Cu₇InO₄ (space group C2/m), biaxial ε_∥ = +0.75%, (001) plane
functional: GGA-PBEsol
cell volume per atom: 13.9 Å3/atom

nickel oxide (space group R-3m)
functional: GGA-PBE
cell volume per atom: 9.2 Å3/atom
observed: NiO (Fm-3m): volume = 9.08 Å³/atom (diffraction)